First-principles data

DFT-r2SCAN gives SrCu2GaSi (space group Imm2) (remark: metallic, and in good metals electrons carry most of the heat) a bulk modulus divided by modulus of rigidity of 1.85, a longitudinal acoustic velocity of 4.86 km/s, a shear wave velocity of 2.72 km/s, an average acoustic velocity of 3.03 km/s, a TD of 344 K and an amorphous limit of the lattice thermal conductivity of 0.83 W m-1 K-1.
DFT-r2SCAN gives Co4Fe2Ge2C (space group I4/mmm, tetragonal) (remark: metallic, and in good metals electrons carry most of the heat) a bulk modulus divided by modulus of rigidity of 2.30, a longitudinal acoustic velocity of 5.93 km/s, a shear wave velocity of 3.11 km/s, an average acoustic velocity of 3.48 km/s, a TD of 466 K and an amorphous limit of the lattice thermal conductivity of 1.4 W m-1 K-1.
DFT-r2SCAN predicts that Ga7Ag2Pd2 (space group C2/m, monoclinic) (remark: metallic, and in good metals electrons carry most of the heat) has a bulk modulus divided by modulus of rigidity of 3.44, a longitudinal acoustic velocity of 3.98 km/s, a shear wave velocity of 1.82 km/s, an average acoustic velocity of 2.05 km/s, a TD of 240 K and an amorphous limit of the lattice thermal conductivity of 0.65 W m-1 K-1.
DFT-r2SCAN predicts that Pd2Ni3Fe2 (space group C2/m, monoclinic) (remark: metallic, and in good metals electrons carry most of the heat) has a bulk modulus divided by modulus of rigidity of 3.00, a longitudinal acoustic velocity of 5.33 km/s, a shear wave velocity of 2.56 km/s, an average acoustic velocity of 2.88 km/s, a TD of 371 K and an amorphous limit of the lattice thermal conductivity of 1.1 W m-1 K-1.
DFT-r2SCAN predicts that PdLaGe3 (space group I4mm, tetragonal) (remark: metallic, and in good metals electrons carry most of the heat) has a bulk modulus divided by modulus of rigidity of 2.41, a longitudinal acoustic velocity of 4.44 km/s, a shear wave velocity of 2.30 km/s, an average acoustic velocity of 2.57 km/s, a TD of 281 K and an amorphous limit of the lattice thermal conductivity of 0.68 W m-1 K-1.
DFT-r2SCAN gives PdSr3Ba6 (space group R-3m, rhombohedral) (remark: metallic, and in good metals electrons carry most of the heat) a bulk modulus divided by modulus of rigidity of 1.84, a longitudinal acoustic velocity of 2.29 km/s, a shear wave velocity of 1.29 km/s, an average acoustic velocity of 1.43 km/s, a TD of 110 K and an amorphous limit of the lattice thermal conductivity of 0.18 W m-1 K-1.
DFT-r2SCAN predicts that ZrHfCO (space group R3m, rhombohedral) (remark: metallic, and in good metals electrons carry most of the heat) has a bulk modulus divided by modulus of rigidity of 1.75, a longitudinal acoustic velocity of 6.17 km/s, a shear wave velocity of 3.51 km/s, an average acoustic velocity of 3.91 km/s, a TD of 502 K and an amorphous limit of the lattice thermal conductivity of 1.4 W m-1 K-1.
DFT-r2SCAN gives Ga2Co3Y (space group Cmmm, orthorhombic) (remark: metallic, and in good metals electrons carry most of the heat) a bulk modulus divided by modulus of rigidity of 1.69, a longitudinal acoustic velocity of 5.30 km/s, a shear wave velocity of 3.05 km/s, an average acoustic velocity of 3.38 km/s, a TD of 409 K and an amorphous limit of the lattice thermal conductivity of 1.0 W m-1 K-1.
DFT-r2SCAN gives Ga3PdNi2 (space group P4/mmm, tetragonal) (remark: metallic, and in good metals electrons carry most of the heat) a bulk modulus divided by modulus of rigidity of 3.83, a longitudinal acoustic velocity of 4.96 km/s, a shear wave velocity of 2.18 km/s, an average acoustic velocity of 2.47 km/s, a TD of 314 K and an amorphous limit of the lattice thermal conductivity of 0.95 W m-1 K-1.
DFT-r2SCAN predicts that Au2Ni4Si7 (space group C2/m, monoclinic) (remark: metallic, and in good metals electrons carry most of the heat) has a bulk modulus divided by modulus of rigidity of 2.29, a longitudinal acoustic velocity of 5.88 km/s, a shear wave velocity of 3.09 km/s, an average acoustic velocity of 3.45 km/s, a TD of 429 K and an amorphous limit of the lattice thermal conductivity of 1.2 W m-1 K-1.
DFT-r2SCAN predicts that CuLu2O4 (space group I4/mmm, tetragonal) has a bulk modulus divided by modulus of rigidity of 2.76, a longitudinal acoustic velocity of 5.14 km/s, a shear wave velocity of 2.54 km/s, an average acoustic velocity of 2.85 km/s, a TD of 374 K and an amorphous limit of the lattice thermal conductivity of 1.1 W m-1 K-1.
DFT-r2SCAN gives Ga3Rh2NiTi3 (space group P-62m, hexagonal) (remark: metallic, and in good metals electrons carry most of the heat) a bulk modulus divided by modulus of rigidity of 2.10, a longitudinal acoustic velocity of 6.00 km/s, a shear wave velocity of 3.24 km/s, an average acoustic velocity of 3.62 km/s, a TD of 442 K and an amorphous limit of the lattice thermal conductivity of 1.2 W m-1 K-1.
DFT-r2SCAN predicts that W2Mn3Co (space group R-3m) (remark: metallic, and in good metals electrons carry most of the heat) has a bulk modulus divided by modulus of rigidity of 1.42, a longitudinal acoustic velocity of 5.52 km/s, a shear wave velocity of 3.33 km/s, an average acoustic velocity of 3.68 km/s, a TD of 469 K and an amorphous limit of the lattice thermal conductivity of 1.2 W m-1 K-1.
DFT-r2SCAN gives TaCoB4 (space group P6/mmm) (remark: metallic, and in good metals electrons carry most of the heat) a bulk modulus divided by modulus of rigidity of 1.80, a longitudinal acoustic velocity of 7.32 km/s, a shear wave velocity of 4.14 km/s, an average acoustic velocity of 4.60 km/s, a TD of 682 K and an amorphous limit of the lattice thermal conductivity of 2.2 W m-1 K-1.
DFT-r2SCAN gives Co3Fe3Ge2 (space group Pmmm, orthorhombic) (remark: metallic, and in good metals electrons carry most of the heat) a bulk modulus divided by modulus of rigidity of 2.00, a longitudinal acoustic velocity of 6.07 km/s, a shear wave velocity of 3.32 km/s, an average acoustic velocity of 3.71 km/s, a TD of 487 K and an amorphous limit of the lattice thermal conductivity of 1.4 W m-1 K-1.
DFT-r2SCAN gives Ca2Pd5Ga5 (space group Pmmm) (remark: metallic, and in good metals electrons carry most of the heat) a bulk modulus divided by modulus of rigidity of 2.64, a longitudinal acoustic velocity of 4.58 km/s, a shear wave velocity of 2.30 km/s, an average acoustic velocity of 2.58 km/s, a TD of 294 K and an amorphous limit of the lattice thermal conductivity of 0.75 W m-1 K-1.
DFT-r2SCAN predicts that Zn10MgSc (space group Pmmm, orthorhombic) (remark: metallic, and in good metals electrons carry most of the heat) has a bulk modulus divided by modulus of rigidity of 1.77, a longitudinal acoustic velocity of 4.91 km/s, a shear wave velocity of 2.78 km/s, an average acoustic velocity of 3.10 km/s, a TD of 368 K and an amorphous limit of the lattice thermal conductivity of 0.93 W m-1 K-1.
DFT-r2SCAN predicts that BiPtAs (space group P2_13, cubic) (remark: metallic, and in good metals electrons carry most of the heat) has a bulk modulus divided by modulus of rigidity of 2.04, a longitudinal acoustic velocity of 3.97 km/s, a shear wave velocity of 2.16 km/s, an average acoustic velocity of 2.41 km/s, a TD of 257 K and an amorphous limit of the lattice thermal conductivity of 0.59 W m-1 K-1.
DFT-r2SCAN predicts that Co4YSi (space group P-6m2, hexagonal) (remark: metallic, and in good metals electrons carry most of the heat) has a bulk modulus divided by modulus of rigidity of 2.22, a longitudinal acoustic velocity of 5.79 km/s, a shear wave velocity of 3.07 km/s, an average acoustic velocity of 3.43 km/s, a TD of 426 K and an amorphous limit of the lattice thermal conductivity of 1.2 W m-1 K-1.
r²SCAN+rVV10 predicts that ordered Ga0.5Al0.5Te0.5S0.5 (space group P3m1, trigonal) has a bulk modulus divided by modulus of rigidity of 1.70, a longitudinal acoustic velocity of 3.56 km/s, a shear wave velocity of 2.04 km/s, an average acoustic velocity of 2.27 km/s, a TD of 228 K and an amorphous limit of the lattice thermal conductivity of 0.48 W m-1 K-1.
DFT-r2SCAN gives ZnCuRhSc (space group I-4m2, tetragonal) (remark: metallic, and in good metals electrons carry most of the heat) a bulk modulus divided by modulus of rigidity of 2.88, a longitudinal acoustic velocity of 5.08 km/s, a shear wave velocity of 2.48 km/s, an average acoustic velocity of 2.78 km/s, a TD of 339 K and an amorphous limit of the lattice thermal conductivity of 0.93 W m-1 K-1.
DFT-r2SCAN predicts that Rh3Ru2Sr2B4 (space group Fmmm, orthorhombic) (remark: metallic, and in good metals electrons carry most of the heat) has a bulk modulus divided by modulus of rigidity of 1.98, a longitudinal acoustic velocity of 5.77 km/s, a shear wave velocity of 3.17 km/s, an average acoustic velocity of 3.54 km/s, a TD of 433 K and an amorphous limit of the lattice thermal conductivity of 1.1 W m-1 K-1.
Experimentally, InLiSe2 (Pna21) has a Debye temperature of 265 K (calorimetric, adiabatic microcalorimetry from 2 K). r²SCAN+rVV10 gives orthorhombic InLiSe2 a bulk modulus divided by modulus of rigidity of 2.45, a longitudinal acoustic velocity of 3.49 km/s, a shear wave velocity of 1.79 km/s, an average acoustic velocity of 2.01 km/s, a TD of 202 K and an amorphous limit of the lattice thermal conductivity of 0.45 W m-1 K-1.
DFT-r2SCAN predicts that GaCo2Dy6 (space group Immm, orthorhombic) (remark: metallic, and in good metals electrons carry most of the heat) has a bulk modulus divided by modulus of rigidity of 1.91, a longitudinal acoustic velocity of 3.28 km/s, a shear wave velocity of 1.82 km/s, an average acoustic velocity of 2.03 km/s, a TD of 209 K and an amorphous limit of the lattice thermal conductivity of 0.46 W m-1 K-1.
DFT-r2SCAN predicts that La4MgRu (space group F-43m) (remark: metallic, and in good metals electrons carry most of the heat) has a bulk modulus divided by modulus of rigidity of 2.91, a longitudinal acoustic velocity of 3.25 km/s, a shear wave velocity of 1.58 km/s, an average acoustic velocity of 1.77 km/s, a TD of 169 K and an amorphous limit of the lattice thermal conductivity of 0.36 W m-1 K-1.
DFT-r2SCAN predicts that IrCoLaP2 (space group I-4m2, tetragonal) (remark: metallic, and in good metals electrons carry most of the heat) has a bulk modulus divided by modulus of rigidity of 2.80, a longitudinal acoustic velocity of 4.49 km/s, a shear wave velocity of 2.21 km/s, an average acoustic velocity of 2.48 km/s, a TD of 287 K and an amorphous limit of the lattice thermal conductivity of 0.75 W m-1 K-1.
r²SCAN+U gives CoMnP2O8 (space group P2_1/m, monoclinic) a bulk modulus divided by modulus of rigidity of 1.39, a longitudinal acoustic velocity of 5.89 km/s, a shear wave velocity of 3.57 km/s, an average acoustic velocity of 3.95 km/s, a TD of 526 K and an amorphous limit of the lattice thermal conductivity of 1.5 W m-1 K-1.
r²SCAN+rVV10 gives ScZnBa2Se5 (space group Cmc2_1, orthorhombic) (remark: metallic, and in good metals electrons carry most of the heat) a bulk modulus divided by modulus of rigidity of 2.48, a longitudinal acoustic velocity of 3.51 km/s, a shear wave velocity of 1.80 km/s, an average acoustic velocity of 2.01 km/s, a TD of 198 K and an amorphous limit of the lattice thermal conductivity of 0.43 W m-1 K-1.
DFT-r2SCAN gives PdNi4Sc5 (space group P4/mmm, tetragonal) (remark: metallic, and in good metals electrons carry most of the heat) a bulk modulus divided by modulus of rigidity of 2.46, a longitudinal acoustic velocity of 5.56 km/s, a shear wave velocity of 2.86 km/s, an average acoustic velocity of 3.20 km/s, a TD of 378 K and an amorphous limit of the lattice thermal conductivity of 0.99 W m-1 K-1.
DFT-r2SCAN gives LaZr2Zn (space group P4mm) (remark: metallic, and in good metals electrons carry most of the heat) a bulk modulus divided by modulus of rigidity of 2.21, a longitudinal acoustic velocity of 3.88 km/s, a shear wave velocity of 2.06 km/s, an average acoustic velocity of 2.30 km/s, a TD of 236 K and an amorphous limit of the lattice thermal conductivity of 0.53 W m-1 K-1.
DFT-r2SCAN predicts that Pt8NiLaCa2 (space group R-3m, rhombohedral) (remark: metallic, and in good metals electrons carry most of the heat) has a bulk modulus divided by modulus of rigidity of 2.36, a longitudinal acoustic velocity of 4.19 km/s, a shear wave velocity of 2.18 km/s, an average acoustic velocity of 2.44 km/s, a TD of 277 K and an amorphous limit of the lattice thermal conductivity of 0.69 W m-1 K-1.
r²SCAN+rVV10 predicts that (C6H8N2)(C6Br2F4) (space group P-1, triclinic) has a bulk modulus divided by modulus of rigidity of 2.46, a longitudinal acoustic velocity of 3.17 km/s, a shear wave velocity of 1.63 km/s, an average acoustic velocity of 1.83 km/s, a TD of 241 K and an amorphous limit of the lattice thermal conductivity of 0.70 W m-1 K-1.